First-principles data

Crystal	Symmetry	Method	Atomic volume [Å³ per atom]	experiment
RuGe4P4	P1, triclinic	r²SCAN	18	-
Y3Rh4Sn4	Immm	r²SCAN	22	-
C16H12N2O	P2_1, monoclinic	r2SCAN+rVV10	9	-
KNa2TiCl6	P1, triclinic	r2SCAN+U+rVV10	26	-
CsRbTiTe3	C2/m, monoclinic	r2SCAN+rVV10	43	-
Y2ScRhGa3Sn2	Amm2, orthorhombic	r²SCAN	21	-
HfZrP2	P-3m1, trigonal	r²SCAN	18	-
V2O(PO4)2	Pnma, orthorhombic	r2SCAN+U	13	V2O(PO4)2 (Pca21): volume 11.76 Å³/atom (120 K, diffraction)
Y6Al2N	Fm-3m, cubic	r²SCAN	25	-
Ti8Sn4ON3	P-3m1	r²SCAN	14	-
Cs8SI3Cl3	R-3m, rhombohedral	r2SCAN+rVV10	52	-
Ti6Ir5Ge	C2/m, monoclinic	r²SCAN	15	-